DFT results

[MACE-MPA-0 (machine-learned potential)] CaTiO2S (P3m1, #156) (remark: without LO-TO splitting): maximum zone-center phonon frequency (no LO-TO splitting) = 574 cm⁻¹
[PBEsol] Ca3Mg3Gd2 (R-3m): unit cell dimension a = 5.592 Å, cell parameter along the c axis = 27.45 Å, ρ = 3.402 g cm⁻³, mean nearest-neighbor separation = 3.247 Å, smallest first-neighbour distance of calcium = 3.381 Å, longest Ca–X distance (X = first-shell neighbor) = 3.823 Å
[GW (G₀W₀@PBE)] Sr3CdF8 (Pm-3m, #221): computed lowest direct bandgap = 7.975 eV
[PBE] Li2Pt7Pd7 (Cm, #8), (010) plane strained biaxially by -0.8%: longest Li–X distance (X = first-shell neighbor) = 2.782 Å, strain perpendicular to the (010) plane = 0.737 %
[PBEsol] aluminium niobate (P-4m2, #115): computed lowest direct bandgap = 2.182 eV
[r²SCAN] hunchunite (Au2Pb), (001) plane strained biaxially by +1.6% (remark: doubtful: the k-mesh, or the interpolation on it, may be too coarse; without LO-TO splitting): maximum zone-center phonon frequency (no LO-TO splitting) = 168 cm⁻¹
[SCAN] ZrIrCo5Ge6 (Cmm2, #35): N(E) within ~0.4 eV of EF = 0.519 states/eV per atom
[LDA] W2SeTe3 (Pm, #6), uniaxial ε_[010] = +3%, ε⊥ = 0: N(E) within ~0.4 eV of EF = 0.279 states/eV per atom
[r²SCAN] Sc3InN4 (Pm-3m), at 5 GPa: volume = 11.5 Å3/atom
[MACE-MPA-0 (machine-learned potential)] Al5NP2As2 (R3m, #160): volume = 19.6 Å3/atom
[CHGNet 0.3.0 (machine-learned potential)] hexagonal close-packed ruthenium metal: minimum optical phonon frequency ω_min at the Γ point (imaginary modes negative) = 82.36 cm⁻¹
[PET-OMat-S+D3(BJ) (machine-learned potential)] GaAlBi2 (P-4m2, #115), +1% uniaxial deformation along [001]: total energy per atom referenced to zero strain = 0.418 meV/atom, uniaxial normal stress (compression negative) = 0.404 GPa
[PET-OMat-S (machine-learned potential)] CrAl5 (R-3c, #167) (remark: without LO-TO splitting): maximum zone-center phonon frequency (no LO-TO splitting) = 401 cm⁻¹
[GFN1-xTB (tight binding)] WSSe (R3m, #160): Hill shear modulus = 45.15 GPa, modulus of elasticity (Hill average) = 108.6 GPa, elastic stiffness coefficient c11 = 199.9 GPa, elastic stiffness coefficient c12 = 29.61 GPa, elastic stiffness coefficient c13 = 14.57 GPa
[PBEsol] Mg2Cd2CaZnSe6 (Cm, #8): enthalpy of formation = -0.97 eV/atom
[PBEsol] InGa2Al3P6 (Cm): average P-site bond length (4 nearest neighbors) = 2.394 Å
[r²SCAN] PtInAl (F-43m, #216) (remark: without LO-TO splitting): maximum zone-center phonon frequency (no LO-TO splitting) = 215 cm⁻¹
[B3LYP] TiPtS2Se2 (P2/m): computed lowest direct bandgap = 1.220 eV
[PBEsol] Ir4GeSi3 (Pm, #6): volume = 14.5 Å3/atom
[PBE] In5Bi3 (I4/mcm, #140): volume = 29.9 Å3/atom
[MACE-MPA-0 (machine-learned potential)] CaTiFe4 (F-43m, #216): minimum optical phonon frequency ω_min at the Γ point (imaginary modes negative) = 135.3 cm⁻¹
[MACE-MPA-0+D3(BJ) (machine-learned potential)] Hf2SSe3 (P3m1, #156), (0001) plane strained biaxially by -2% (remark: without LO-TO splitting): maximum zone-center phonon frequency (no LO-TO splitting) = 318 cm⁻¹
[HSE06] BaSrFeH6 (F-43m, #216): computed lowest direct bandgap = 3.249 eV
[PBE] DyBi2O4Cl (P4/mmm, #123): volume = 17.3 Å3/atom [observed: volume = 16.52 Å³/atom (diffraction)]